Computed values

Q: What does r²SCAN give for Al5O3(PO4)3 (C2)?
A: The electronic permittivity is 2.36, the lowest optical vibration at Γ is 53 cm⁻¹ and the highest vibration at Γ, with the longitudinal shift is 1240 cm⁻¹.

Task: estimate the HSEsol result for LaO₄Ta (#15).
Answer: electronic permittivity 4.15, lowest optical vibration at Γ 106 cm⁻¹, highest vibration at Γ, with the longitudinal shift 842 cm⁻¹, static birefringence 1.79 and lowest polar vibration 142 cm⁻¹
Experimentally, LaO4Ta (monoclinic P21/c) has an electronic permittivity of 4.63 (ceramic, 300 K, infrared reflectivity fit).

Q: What does HSEsol give for SrCN2 (Pnnm)?
A: The electronic permittivity is 3.07, the lowest optical vibration at Γ is 67 cm⁻¹ and the highest vibration at Γ, with the longitudinal shift is 2176 cm⁻¹.

Task: estimate the r²SCANh result for Bi₂O₇Ti₂ (#144).
Answer: electronic permittivity 5.96, lowest optical vibration at Γ 24 cm⁻¹ and highest vibration at Γ, with the longitudinal shift 816 cm⁻¹

Task: estimate the r²SCAN0 result for O₅Rb₃Re (#4).
Answer: electronic permittivity 2.46, lowest optical vibration at Γ 28 cm⁻¹ and highest vibration at Γ, with the longitudinal shift 928 cm⁻¹

Task: estimate the HSE06, on the structure from r²SCAN+U+rVV10 result for VWSe2S2 (P-6m2).
Answer: electronic permittivity 13.14

Task: estimate the r²SCAN+U result for RhVO4 (P43).
Answer: electronic permittivity 13.36, lowest optical vibration at Γ 107 cm⁻¹ and highest vibration at Γ, with the longitudinal shift 809 cm⁻¹

Q: What does r²SCAN give for BrFPb (#129)?
A: The electronic permittivity is 4.80, the lowest optical vibration at Γ is 38 cm⁻¹, the highest vibration at Γ, with the longitudinal shift is 341 cm⁻¹ and the mean frequency of the polar vibrations is 50 cm⁻¹.